Calculated properties

LDA run on VCrB4 in Pmmm (remark: doubtful) finished: atomic volume = 7 A^3/atom
r²SCAN run on LaY2LuO6 in P3m1 finished: atomic volume = 14 A^3/atom
PBEsol run on VC in Cmcm finished: atomic volume = 8 A^3/atom [observed: VC (Fm-3m): volume 9.14 Å³/atom (diffraction)]
r2SCAN+rVV10 run on Sb8Te5S7 in Pm finished: atomic volume = 29 A^3/atom
PET-OMAD-S (machine-learned potential) run on LuZr3N4 in Pm-3m finished: atomic volume = 12 A^3/atom
r²SCAN run on Li3PSe4 in Pmn2_1 finished: atomic volume = 23 A^3/atom
GFN1-xTB (tight binding) run on zinc-blende BP, -1% uniaxial strain along [110] finished: atomic volume = 12 A^3/atom [observed: unstrained BP (F-43m): volume 11.68 Å³/atom (diffraction)]
r²SCAN run on AuSn2 in Pnnm, +4.5% biaxial strain in the (010) plane finished: atomic volume = 26 A^3/atom [observed: unstrained AuSn2 (Pbca): volume 23.72 Å³/atom (diffraction)]
MACE-MPA-0 (machine-learned potential) run on CsGeSbI6 in P312, at 2 GPa finished: atomic volume = 43 A^3/atom
r²SCAN run on Y3GaO6 in Cmc2_1 finished: atomic volume = 13 A^3/atom
MACE-MPA-0 (machine-learned potential) run on GaPOS3 in P1 finished: atomic volume = 22 A^3/atom
AM05 run on KAgZnS2 in P2/c finished: atomic volume = 24 A^3/atom
PET-OMAD-S (machine-learned potential) run on MgTi5 in P-6m2, at 5 GPa finished: atomic volume = 17 A^3/atom
HSE12s run on TaNbAu3 in Cmcm finished: atomic volume = 17 A^3/atom
r2SCAN-L run on Zr2S in P-3m1 finished: atomic volume = 20 A^3/atom
HSE06 run on TaVSn in Imma finished: atomic volume = 17 A^3/atom
N12 run on SnGe6Si in P3m1, at 0.5 GPa finished: atomic volume = 24 A^3/atom
HSE06 run on In3Se2S2 in C2/m, -4.5% biaxial strain in the (001) plane finished: atomic volume = 23 A^3/atom
AM05 run on MgSc3Cu2 in P4/mmm finished: atomic volume = 19 A^3/atom
HSE06 run on Pt2Cu3Ag3 in Fmmm finished: atomic volume = 15 A^3/atom
LDA run on GaAl2N3 in I4/mmm finished: atomic volume = 9 A^3/atom
r2SCAN+D4 run on BaLaAgO4 in I4mm finished: atomic volume = 15 A^3/atom
TPSS run on WPt2Ni in I4/mmm finished: atomic volume = 14 A^3/atom
HSEsol run on Mg2CuAu4 in I4/mmm finished: atomic volume = 17 A^3/atom